Calculated properties

At the rVV10 level, ZnPt4Co (P4/mmm) shows an average volume per atom of 15.0 A^3/atom.

At the r2SCAN level, U2Nb (P6/mmm) shows a crystal density of 16.56 g/cm3, an average nearest-neighbor distance ⟨dNN⟩ of 2.801 Å, a unit-cell parameter a of 4.821 Å, a cell length c of 2.836 Å and an average distance from the Nb site to its 14 nearest neighbors of 3.082 Å.

According to WC, SnTiBa2O6 (P4/mmm) has an average volume per atom of 13.5 A^3/atom.

According to HSE06, CdPo (F-43m) has an average volume per atom of 38.6 A^3/atom. In the lab, it shows a volume of 37.01 Å³/atom (diffraction).

At the TPSS level, Ta2SrO6 (P4/mmm) shows an onset energy of strong light absorption (abs. coeff. 10/μm) of 3.461 eV, a spectral reflectance at 589 nm of 16.97 %, a refractive index at 589 nm of 2.401, an extinction coefficient at 589 nm of 0.000, a refractive index at 193 nm of 1.106 and an extinction coefficient at 193 nm of 1.627.

At the PBEsol level, Ir5FeV4 (P4/mmm) shows a formation energy per atom of -0.41 eV atom⁻¹.

According to PET-OMAD-S (machine-learned potential), GaCu2PdSc4 (R-3m) has a K0 of 94 GPa.

According to HISS, Ni2PtPd5Co4 (P1) (ordered P1 structure with 40% unlike-atom pairs) has a theoretical energy band gap of 0.00 eV.

At the PBEsol level, NbTaY2O8 (P2) shows an optical transition energy (median) of 8.129 eV.

At the HSE06 level, Al5Ga2Sb7 (R3m) shows a theoretical minimum direct band gap of 1.292 eV and a reciprocal of the direction-averaged inverse hole effective mass of 0.166 mₑ.

At the r2SCAN level, TaTiO4 (C2/m) shows a formation energy per atom of -3.13 eV atom⁻¹.

At the r2SCAN level, In2TlRbCl4 (P2/m) shows an average volume per atom of 33.6 A^3/atom.

According to HSE06, Hg2Cd2Te3S (P1) (uniaxially strained by -3% along [001]) has a unit-cell parameter a of 6.473 Å, a b-axis length of 6.215 Å, a cell length c of 7.865 Å, a crystal density of 6.643 g/cm3, an average nearest-neighbor distance ⟨dNN⟩ of 2.673 Å and a minimum first-shell coordination distance d_min of Te of 2.805 Å.

At the r²SCAN+rVV10 level, Sr4In2Zn6Sn3Ge5 (Fmm2) (+1.5% biaxial strain in the (001) plane, other dimensions held) shows a D(E) averaged from about 0.4 eV below to about 0.4 eV above EF of 0.190 states/eV per atom, a ΔE vs. the undeformed cell of 4.492 meV per atom and an average in-plane stress (tensile positive) of 1.983 GPa.

At the r2SCAN level, Cu5W (Amm2) ((100) in-plane biaxial strain of -3%) shows an average volume per atom of 11.9 A^3/atom.

At the PBEsol level, BeMgCd4Se4Te2 (Pmm2) (at 3 gigapascals) shows a Debye characteristic temperature from elastic data of 184.9 K.

According to N12, C10H8As3O6V (C2) has an electron effective mass of 1.14 mₑ.

At the HSE06 level, SnNiCa (P4/nmm) shows a theoretical energy band gap of 0.00 eV.

According to HSE06, NiK3O2 (P42/mnm) has a theoretical energy band gap of 2.69 eV.

At the revPBE0 level, CsGeSbI6 (P-31m) (remark: doubtful: it includes the strain energy of another functional's geometry) shows an energy relative to the P312 ordering of 63.00 meV per atom.

At the WC level, NiTa7 (Im-3m) shows a D(E) averaged from about 0.2 eV below to about 0.2 eV above EF of 1.037 states/eV per atom.

At the AM05 level, sphalerite-type CdSe ((110) in-plane biaxial strain of +0.8%) shows an electron effective mass of 0.05 mₑ. In the lab, CdSe (F-43m) shows an electron mass of 0.119 m_e (film, doped, 10.5 nm, 4.2 K, cyclotron resonance).

According to PBEsol, Zr3GeP (Cmcm) has a lowest zone-centre optic mode frequency (negative when imaginary) of 85.04 cm⁻¹.

According to PBEsol+SOC, Heusler Co2MnGe ((001) in-plane biaxial strain of -1.5%) has a D(E) averaged from about 0.2 eV below to about 0.2 eV above EF of 0.321 states/eV per atom, a max. atomic spin moment ms of 2.979 Bohr magnetons and a maximum absolute site-resolved orbital moment m_orb of 0.027 Bohr magnetons. As measured, unstrained Co2MnGe (Fm-3m) has an ordered moment of 3.25 μB (for Mn, XMCD).